[r2SCAN meta-GGA] chalcopyrite NaPN₂, (100) slab: γ_surf = 1.76 J m⁻²
[r2SCAN meta-GGA] cubic AgIn₅S₈: bulk elastic modulus = 73 GPa
[r2SCAN meta-GGA] Ga₂AlN₃ [#36], (010) slab: γ_surf = 2.04 J m⁻²
[HSE06 hybrid DFT] NaAlS₂ [#122]: calculated E_g (direct) = 4.77 eV
[DD-RSH-CAM with spin-orbit coupling] Al₂GeSe [#122]: calculated band gap = 1.87 eV
[r2SCAN meta-GGA] La₂Rh₅B₄ [#69], (133) slab: WF = 3.58 eV
[r2SCAN meta-GGA] Ti₆O [#163], (112̄1) slab: γ_surf = 2.26 J m⁻²
[r2SCAN meta-GGA] Li₂RhGe [#216]: theoretical density = 6.07 g/cm³, cohesive energy of the solid = 3.64 eV atom⁻¹, electronic DOS g(E_F) = 0.402 per eV per atom
[r2SCAN meta-GGA] Pr₃Pd₂Ge₃ [#63], NM calculation: enthalpy of formation = -0.98 eV atom⁻¹
[r2SCAN+rVV10] LaCd3As3 [P63/mmc]: V/N = 26.1 Å³ per atom
[r2SCAN meta-GGA] La₂Ni₄AlSi₃ [#115]: bulk elastic modulus = 125 GPa
[the RPA on a reaction (on r2SCAN's orbitals, with some energies from r2SCAN)] BiZrO₄ [#2] (remark: from its rivals): RPA average voltage vs. Li down to 1.5 V = 2.41 V
[r2SCAN meta-GGA] ilmenite CdTiO3 [R-3], (10-14) surface: γ_surf = 0.92 J m⁻²
[PBEsol+DMFT at 600 K with a fixed double counting, paramagnetic] ZrCoSi [#62]: energy gap from paramagnetic DMFT = 0.0 eV, mass enhancement m*/m from DFT+DMFT = 1.25, DMFT-calculated electronic heat capacity coefficient per f.u. = 6.9 mJ/(mol K²), largest DMFT instantaneous on-site magnetic moment (z component) = 1.42 μB, largest long-time local moment (z component, paramagnetic DMFT) = 0.20 μB
[r2SCAN meta-GGA] calcite-type indium(III) borate: V/N = 10.5 Å³ per atom; vs lab value: volume 10.36 Å³/atom (296 K, diffraction)
[HSE06 hybrid DFT] K3CrO4 [Fmm2]: enthalpy of formation = -1.76 eV atom⁻¹
[AFQMC on cohesion (with the RPA's size correction)] orthorhombic lithium magnesium nitride: AFQMC cohesive energy = 3.481 eV atom⁻¹, ratio of the correlation contribution to the total cohesive energy = 45 %
[r2SCAN meta-GGA] V₃GaN [#63]: bulk elastic modulus = 155 GPa
[r2SCAN+rVV10] Nb3Te2 [I4/mmm]: V/N = 22.6 Å³ per atom
[r2SCAN+rVV10] cubic antiperovskite Ca₃PN: enthalpy of formation = -1.25 eV atom⁻¹
[diffusion Monte Carlo on cohesion (with LDA's fixed nodes, against r2SCAN+rVV10)] β-zirconium nitride iodide: cohesive energy correction ΔE_coh from diffusion quantum Monte Carlo = -0.02 eV atom⁻¹
[r2SCAN meta-GGA] Zr₃IrN [#63]: rigidity modulus = 82 GPa, Young's modulus E = 214 GPa
[r2SCAN meta-GGA] Sr₂PtH₆ [#139]: calculated band gap = 2.13 eV
[the RPA on formation and cohesion (on r2SCAN's orbitals)] Ba₂OTe [#129]: formation energy from exact exchange plus RPA correlation (EXX+RPA) = -2.48 eV atom⁻¹, RPA atomization energy per atom = 4.55 eV atom⁻¹
[r2SCAN+rVV10] scheelite-type calcium molybdenum oxide: total magnetic moment per atom = 0.00 μB per atom
[r2SCAN meta-GGA] TlSr₂SbO₆ [#148]: theoretical density = 7.07 g/cm³, E_hull (compound itself excluded from the hull) = 14 meV atom⁻¹, cohesive energy of the solid = 4.64 eV atom⁻¹
[r2SCAN+rVV10] Bi₃Te₄ [#166]: enthalpy of formation = -0.19 eV atom⁻¹
[r2SCAN+U] Sr₄V₄O₁₁ [#6]: bulk elastic modulus = 143 GPa
[r2SCAN+rVV10] C₄H₄N₂ [#58], (012) slab: γ_surf = 0.16 J m⁻²
[r2SCAN meta-GGA] stannite CuZn₂GaSe₄, (101) slab: γ_surf = 0.52 J m⁻²
[r2SCAN meta-GGA] Mn₆GeSi [#123]: V/N = 12.4 Å³ per atom
[r2SCAN meta-GGA] AgVCl5 [P-1]: calculated E_g (direct) = 0.53 eV